DFT-HSE06 run on As2GaIn (I-42m, no. 121) finished: calculated largest eigenvalue gap in the neighborhood of the Fermi level = 0.739 eV, calculated energy gap between occupied and unoccupied states = 0.739 eV; vs lab value: Ga0.5In0.5As (alloy, F-43m): band gap = 0.72 eV (polycrystal, 300 K, direct, n = 5e16 to 2.5e18 cm-3, photoconductivity)
r2SCAN+D3(BJ)-ATM run on Ba2NCl (R-3m) finished: calculated largest eigenvalue gap in the neighborhood of the Fermi level = 1.263 eV, calculated energy gap between occupied and unoccupied states = 1.263 eV
DFT-HSE06 run on Ca2Nb2O7 (Fd-3m), Mo substituting for Nb, 1 in 8 (remark: doubtful) finished: calculated largest eigenvalue gap in the neighborhood of the Fermi level = 1.632 eV; vs lab value: undoped Ca2Nb2O7 (phase not stated): band gap = 4.3 eV (powder)
DFT (LDA) run on Al2CO (P-4m2), N substituting for C, 1 in 8 finished: calculated largest eigenvalue gap in the neighborhood of the Fermi level = 0.725 eV, calculated energy gap between occupied and unoccupied states = 0.000 eV
DFT-HSE06 run on Cd5MgS4Te2 (Cm, no. 8), neutral cadmium monovacancy (site 3 of 5), 36-atom supercell (remark: doubtful: a hybrid seldom loses a moment, so this one has probably kept a false state from its start) finished: calculated largest eigenvalue gap in the neighborhood of the Fermi level = 1.234 eV, total spin magnetic moment of the cell = 0.000 μ_B, maximum local spin moment = 0.002 μ_B
r2SCAN+D3(BJ) run on Zn2In2S5 (R3m), Se substituting for S (next to 1 Zn), 1 in 20 finished: calculated largest eigenvalue gap in the neighborhood of the Fermi level = 0.398 eV, calculated energy gap between occupied and unoccupied states = 0.398 eV; vs lab value: undoped Zn2In2S5 (IIIa, R3m): band gap = 2.65 eV (77 K, direct, E perpendicular to c, reflection)
HISS run on Ca4O6Pd (R-3c, no. 167), oxygen-site nitrogen, 1-in-24 replacement finished: calculated largest eigenvalue gap in the neighborhood of the Fermi level = 3.640 eV, calculated energy gap between occupied and unoccupied states = 3.640 eV, total spin magnetic moment of the cell = 1 μ_B, maximum local spin moment = 0.736 μ_B
HISS run on tetragonal zircon bismuth vanadate (I4_1/amd, no. 141) finished: calculated largest eigenvalue gap in the neighborhood of the Fermi level = 4.370 eV, calculated energy gap between occupied and unoccupied states = 4.370 eV
B3PW91 run on alpha′-gallium(III) sulfide (Cc, no. 9), sulfur-site arsenic (site 1 of 3), 1-in-24 replacement (remark: doubtful) finished: calculated largest eigenvalue gap in the neighborhood of the Fermi level = 1.532 eV; vs lab value: undoped Ga2S3 (Cc): band gap = 2.8 eV
r2SCAN+rVV10 run on Li2MnBr5 (Cm) finished: calculated largest eigenvalue gap in the neighborhood of the Fermi level = 1.276 eV, calculated energy gap between occupied and unoccupied states = 0.916 eV
DFT (LDA) run on dolomite-type B2CaO6Sn, neutral calcium monovacancy, 40-atom supercell finished: calculated largest eigenvalue gap in the neighborhood of the Fermi level = 3.717 eV, calculated energy gap between occupied and unoccupied states = 0.000 eV
DFT-r2SCAN run on CdO6Pt3 (Cmmm, no. 65), cadmium-site silver, 1-in-4 replacement (remark: doubtful: the moment doesn't fit the electron count, so bands are partly filled on this k-mesh) finished: calculated largest eigenvalue gap in the neighborhood of the Fermi level = 0.486 eV, calculated energy gap between occupied and unoccupied states = 0.000 eV
DFT-HSE06 run on F6HfV (Fm-3m, no. 225), fluorine-site chlorine, with 4.17% chlorine finished: calculated largest eigenvalue gap in the neighborhood of the Fermi level = 3.629 eV, calculated energy gap between occupied and unoccupied states = 3.629 eV, total spin magnetic moment of the cell = 12 μ_B, maximum local spin moment = 2.441 μ_B
DD-r2SCANH run on CuC4NH3I (P-1, no. 2) finished: calculated largest eigenvalue gap in the neighborhood of the Fermi level = 2.347 eV, calculated energy gap between occupied and unoccupied states = 2.347 eV; vs lab value: optical gap = 2.28 eV (powder, diffuse reflectance)
RS-DDH run on Cd3I3P (Pm, no. 6), cadmium-site silver (site 2 of 3), 1-in-12 replacement finished: calculated largest eigenvalue gap in the neighborhood of the Fermi level = 1.254 eV, calculated energy gap between occupied and unoccupied states = 1.237 eV, total spin magnetic moment of the cell = 1 μ_B, maximum local spin moment = 0.407 μ_B
DFT-r2SCAN run on SrGe2O5 (P-1), Si substituting for Ge (site 1 of 3), 1 in 8 finished: calculated largest eigenvalue gap in the neighborhood of the Fermi level = 3.358 eV, calculated energy gap between occupied and unoccupied states = 3.358 eV
N12-SX run on post-perovskite magnesium metagermanate (Cmcm, no. 63), oxygen-site silicon (4-fold site), 1-in-30 replacement finished: calculated largest eigenvalue gap in the neighborhood of the Fermi level = 2.420 eV, calculated energy gap between occupied and unoccupied states = 2.420 eV; vs lab value: undoped MgGeO3 (Pbca): optical gap = 5.68 eV (polycrystal, 295 K, diffuse reflectance)
DFT-HSE06 run on O8P2RuSr (C2/m, no. 12) (remark: doubtful) finished: calculated largest eigenvalue gap in the neighborhood of the Fermi level = 1.973 eV
MGGAC run on N2OZr2 (Immm, no. 71), (100) biaxial strain ε∥ = +3%, ordered-cell indexing finished: calculated largest eigenvalue gap in the neighborhood of the Fermi level = 2.547 eV, calculated energy gap between occupied and unoccupied states = 2.547 eV
mBEEF run on MgC2 (magnesium acetylide) (P4_2/mnm, no. 136), magnesium-site titanium, 1-in-16 replacement finished: calculated largest eigenvalue gap in the neighborhood of the Fermi level = 1.947 eV, calculated energy gap between occupied and unoccupied states = 0.637 eV
HSEsol run on Mo3S5Te, sulfur-site iodine (site 3 of 5) in a sheet, 1-in-15 replacement finished: calculated largest eigenvalue gap in the neighborhood of the Fermi level = 0.788 eV, total spin magnetic moment of the cell = 1 μ_B, maximum local spin moment = 0.586 μ_B
B1WC run on Ge3Mg2O8 (P6_3mc, no. 186), magnesium-site copper (4-fold site), 1-in-4 replacement finished: calculated largest eigenvalue gap in the neighborhood of the Fermi level = 2.337 eV, calculated energy gap between occupied and unoccupied states = 0.000 eV, total spin magnetic moment of the cell = 1 μ_B, maximum local spin moment = 0.623 μ_B
DFT-HSE06 run on NaRbSe (P4/nmm, no. 129), neutral oxygen in an interstitial position, 24-atom supercell finished: calculated largest eigenvalue gap in the neighborhood of the Fermi level = 3.013 eV, calculated energy gap between occupied and unoccupied states = 3.013 eV
RS-DDH run on Mg2AsPO7 (Cm), neutral O vacancy (site 2 of 5), 55-atom cell finished: calculated largest eigenvalue gap in the neighborhood of the Fermi level = 7.421 eV, calculated energy gap between occupied and unoccupied states = 7.421 eV